DFT results

Task: estimate the WC result for Pb3Sn2S2Se3 (space group R3m) (remark: doubtful: it includes the strain energy of another functional's geometry).
Answer: formation enthalpy -0.5 eV per atom

Task: estimate the PBE0@PBE result for ordered Zn2Sn0.5Si0.5O4 (space group I-4).
Answer: theoretical minimum direct band gap 4.388 eV

Q: What does TASK give for nickel phosphorus triselenide (space group R3) ((0001)-plane biaxial strain: -1.5%)?
A: The theoretical minimum direct band gap is 1.321 eV.
Experiment gives unstrained NiPSe3 (C2/m) an optical gap of 1.2 eV.

Task: estimate the DFT (PBE) result for CdSnTe2 (space group Cmmm) (+1.5% shear strain between [010] and [001]).
Answer: theoretical E_gap 0.0 eV

Task: estimate the DFT (PBEsol) result for NaScTe2 (space group I4/mcm) (remark: doubtful: the cell is unstable against strain in DFT).
Answer: single-crystal elastic constant C11 19.66 GPa, single-crystal elastic constant C12 25.57 GPa, single-crystal elastic constant C13 9.42 GPa, single-crystal elastic constant C33 77.79 GPa and single-crystal elastic constant C44 -7.01 GPa

Task: estimate the DFT (PBE) result for BaSrHf2O6 (space group P4/mmm) (-2% biaxial strain in the (001) plane) (remark: doubtful).
Answer: hole effective mass (harmonic mean over directions) 1.258 mₑ and strain energy per atom 14.86 meV/atom

Task: estimate the PBE+D3 result for lutetium monosulfide (space group P63mc).
Answer: DOS within ~0.2 eV of E_F 1.505 states/eV per atom, mean magnitude of the group velocity on the Fermi surface 1.980 10⁵ m/s and energy difference ΔE vs. the rock salt (B1) structure 528.4 meV/atom

Q: What does HSE06@PBE give for AlBP2 (space group P1) (P1 ordered phase)?
A: The theoretical E_gap is 1.4 eV.

Task: estimate the DFT-LDA result for h-boron nitride (space group P63/mmc).
Answer: atomic volume 9 A^3/atom
As measured, it has a volume of 9.04 Å³/atom (diffraction).

Q: What does PET-OMAD-S (machine-learned potential) give for Cs2SiBrI5 (space group I4mm) (remark: without LO-TO splitting)?
A: The highest-frequency Γ mode without LO–TO splitting is 308 cm^-1.

Task: estimate the DFT (PBE) result for TiWNi2Si4 (space group P2/m) (under an applied pressure of 4 GPa).
Answer: maximum distance from Ni to its first-shell neighbors 2.456 angstrom and volume change -2.465 %

Task: estimate the revPBE result for ZnCo2S4 (space group Fd-3m).
Answer: theoretical E_gap 0.7 eV

Task: estimate the PBE+D4 result for ordered Cd0.125Zn0.875Te (space group R3m) ((0001)-plane biaxial strain: -1%).
Answer: theoretical E_gap 0.9 eV

Q: What does DFT (PBE) give for NaAgN2O4 (space group Cm)?
A: The theoretical E_gap is 1.9 eV.

Task: estimate the DFT-LDA result for NaCuH2O2 (space group P-4m2) (remark: doubtful: it includes the strain energy of another functional's geometry).
Answer: formation enthalpy -1.0 eV per atom

Q: What does MACE-MPA-0 (machine-learned potential) give for Co2GeSi2 (space group I4/mmm)?
A: The compression modulus is 123 GPa.